Simulation summary

r²SCAN+U run on Fe₂(OH)₃Cl (ferrous hydroxychloride) (space group P2₁/c) finished: electron effective mass in a direction tilted 2 degrees from the c axis = 0.43 m_e, electron effective mass along b = 0.44 m_e, conduction-band effective mass 2° off the bc-plane normal = 0.46 m_e
r²SCAN run on Co₂Zn (space group I4/mmm) finished: optical reflectivity R at 450 nm = 53 %, optical reflectivity R at 550 nm = 60 %, optical reflectivity R at 633 nm = 56 %, optical reflectivity R at 650 nm = 57 %
r²SCAN run on CaNi2RhB (space group P4/mmm) finished: bulk modulus B = 151 GPa
r²SCAN run on Mg₂InCr₃S₈ (space group R3̄m) finished: avg. Bader charge (Mg) = 1.68 e, avg. Bader charge (In) = 1.46 e, avg. Bader charge (Cr) = 1.45 e, avg. Bader charge (S) = -1.14 e
r²SCAN run on Sr₃Ag₃Al₈ (space group Immm) finished: volume per atom = 22 Å³/atom
r²SCAN run on Ca₂Pt₇InP₃ (space group I4̄m2) finished: optical reflectivity R at 450 nm = 48 %, optical reflectivity R at 550 nm = 52 %, optical reflectivity R at 633 nm = 57 %, optical reflectivity R at 650 nm = 57 %
r²SCAN+U shifted to the HSE06 gap run on FeOF (iron oxyfluoride) (space group I4₁/a) finished: optical absorption edge at 1 μm⁻¹ (direct transitions only) = 3.89 eV, theoretical absorption onset energy minus bandgap = 0.23 eV, optical absorption edge at 10 μm⁻¹ (direct transitions only) = 4.02 eV, optical absorption coefficient for vertical transitions at a wavelength of 589 nm = 0.00 per μm, ideal solar conversion efficiency of a 0.5 micron thick PV cell without phonon-assisted absorption = 0.2 %
r²SCAN run on MnPd₈Al₂ (space group C2/m) finished: maximum integrated spin magnetization within an atomic sphere = 4.15 μ_B
r²SCAN+rVV10 shifted to the HSE06 gap run on KGeSe₃ (space group P1̄) finished: theoretical absorption onset energy minus bandgap = 0.22 eV, optical absorption edge at 10 μm⁻¹ (direct transitions only) = 2.77 eV, optical absorption coefficient for vertical transitions at a wavelength of 589 nm = 0.00 per μm, ideal solar conversion efficiency of a 0.5 micron thick PV cell without phonon-assisted absorption = 13.6 %
r²SCAN run on CsGaSn₂F₈ (space group P1̄), 119Sn nuclear gamma resonance (NGR) spectrum finished: Sn Mössbauer isomer shift with respect to CaSnO₃ or SnO₂ = 3.32 mm/s, quadrupole splitting ΔE_Q of Sn = 2.07 mm/s, Sn-site V_zz = -24.6 ×10²¹ V/m², EFG asymmetry parameter η at the Sn site = 0.29
r²SCAN+U run on PbMnCr₂O₈ (space group C2/m) finished: conduction-band density-of-states effective mass = 1.9 m_e, effective conduction band density of states (300 K) = 6.3e+19 cm^-3, energy of the next same-spin conduction band above the lowest conduction band = 0.11 eV, valence-band hole effective mass = 14 m_e, valence-band density-of-states effective mass = 15 m_e, effective density of states for holes at room temperature = 1.4e+21 cm^-3
r²SCAN+rVV10 run on NaTlBaCl₆ (space group P312) finished: n(Tl 6s) per atom summed over filled states = 1.0, centre of gravity of the occupied Tl 6s states with respect to the top of the valence band = -5.33 eV, n(Tl 6p) per atom summed over filled states = 1.3, n(Ba 5p) per atom summed over filled states = 6.0, centre of gravity of the occupied Ba 5p states with respect to the top of the valence band = -10.42 eV, n(Cl 3p) per atom summed over filled states = 5.6
r²SCAN run on Mn2VAl (space group P4/mmm) finished: Mn atomic magnetic moment μ(Mn) = 3.30 μ_B, V atomic magnetic moment μ(V) = -1.98 μ_B, Al atomic magnetic moment μ(Al) = -0.12 μ_B [measured: Mn2VAl (Fm-3m): ordered moment 0.9 μB (for V, by neutron diffraction); Mn2VAl (L21, Fm-3m): ordered moment 1.5 μB (for Mn, 298 K, neutron powder diffraction)]
r²SCAN run on Ni₅Pt₆Ga (space group Cmmm) finished: Ga-site V_zz = -2.41 ×10²¹ V/m², EFG asymmetry parameter η at the Ga site = 0.33, Ga quadrupolar coupling constant C_Q (absolute value) = 9.95 MHz, frequency of the uppermost Ga NQR line = 5.07 MHz
r²SCAN+rVV10 run on K₃LiPa₂S₆ (space group C2/m) finished: distance between the nearest protactinium and sulfur atoms = 2.75 Å, distance between the nearest lithium and sulfur atoms = 2.84 Å, distance between the nearest potassium and sulfur atoms = 3.13 Å
r²SCAN run on Sr₃Ge₅ (space group Cmcm) finished: Sr 4d PDOS at E_F (states/eV/Sr atom) = 0.40, Ge 4s PDOS at E_F (states/eV/Ge atom) = 0.026, Ge 4p PDOS at E_F (states/eV/Ge atom) = 0.36
r²SCAN run on Y2Pt4In3Ge (space group P-4m2) finished: DOS at E_F with SOC = 0.29 per eV per atom
r²SCAN run on Ba₂RuO₂Se₂ (space group C2/m) finished: n(Se 4p) per atom summed over filled states = 4.9, centre of gravity of the occupied Se 4p states with respect to the top of the valence band = -2.12 eV
HSE run on SrVTeO₆ (space group P312) finished: maximum absolute local magnetic moment on V (atomic-sphere integration) = 0.80 μ_B
r²SCAN+rVV10 run on Ba₃Bi₂Te₂S₄ (space group R3̄m) finished: in-plane (ab) hole effective mass = 0.82 m_e
r²SCAN+rVV10 run on ScH₂Br₃ (space group P6₃/mmc) finished: CBM effective mass = 1.20 m_e
r²SCAN+U run on YCu₃Ni₄O₁₂ (space group Im3̄) finished: interband imaginary permittivity ε″ at 0.5 eV = 29, interband imaginary permittivity ε″ at 0.75 eV = 14, interband imaginary permittivity ε″ at 1 eV = 14, interband imaginary permittivity ε″ at 1.25 eV = 11, interband imaginary permittivity ε″ at 1.5 eV = 9.1, interband imaginary permittivity ε″ at 2 eV = 7.3
r²SCAN run on KLuMnS₃ (space group Cmcm) finished: distance between the nearest manganese and sulfur atoms = 2.34 Å, distance between the nearest lutetium and sulfur atoms = 2.70 Å, distance between the nearest potassium and sulfur atoms = 3.25 Å
r²SCAN run on Sr₂Al₂Ge₂P (space group C2/m) finished: formation energy = -0.6 eV/atom
r²SCAN run on LaZnAsN (space group R3m) finished: bulk modulus B = 77 GPa
r²SCAN+rVV10 run on AuSn₅Se₄ (space group I4/mmm) finished: interband imaginary permittivity ε″ at 0.5 eV = 23, interband imaginary permittivity ε″ at 0.75 eV = 26, interband imaginary permittivity ε″ at 1 eV = 28, interband imaginary permittivity ε″ at 1.25 eV = 31, interband imaginary permittivity ε″ at 1.5 eV = 33, interband imaginary permittivity ε″ at 2 eV = 32
r²SCAN run on FeIrPt₂ (space group Cmmm) finished: lightness (L*) = 86, CIELAB a* (+ red, − green) = -1, b* coordinate in CIELAB colour space = 1, chroma C* = 1
r²SCAN+rVV10 shifted to the HSE06 gap run on C₂H₈BrN (space group C2/c) finished: n_b(589 nm) = 1.61, n (λ = 589 nm, E at 36° to c) = 1.62, RI at 589 nm (vibration direction 33° from a) = 1.64
r²SCAN run on YSc₂AlO (space group P4/mmm) finished: Al-site V_zz = 0.76 ×10²¹ V/m², EFG asymmetry parameter η at the Al site = 0.00, Al quadrupolar coupling constant C_Q (absolute value) = 2.70 MHz, frequency of the uppermost Al NQR line = 0.809 MHz, O-site V_zz = -0.50 ×10²¹ V/m², EFG asymmetry parameter η at the O site = 0.00
r²SCAN run on Sr₂Pt₄AuSb₃ (space group P4̄m2) finished: bare plasma frequency ω_pl = 4.35 eV, square root of the mean-square Fermi velocity = 6.58 ×10⁵ m/s, figure of merit ρ_0λ = 17.5 ×10⁻¹⁶ Ω m², smallest principal plasma frequency = 3.25 eV, Drude plasma energy (maximum over directions) = 4.81 eV, ρ_0λ along the best axis = 14.3 ×10⁻¹⁶ Ω m²
r²SCAN run on ZrFe₂SiP (space group I4mm) finished: volume scaling exponent of the magnetic moment = 22.6, K = 143 GPa
r²SCAN+rVV10 run on UAsTe (space group P4/nmm) finished: bare plasma frequency ω_pl = 3.55 eV, square root of the mean-square Fermi velocity = 4.30 ×10⁵ m/s, figure of merit ρ_0λ = 29.4 ×10⁻¹⁶ Ω m², smallest principal plasma frequency = 0.65 eV, Drude plasma energy (maximum over directions) = 4.32 eV, ρ_0λ along the best axis = 20.6 ×10⁻¹⁶ Ω m²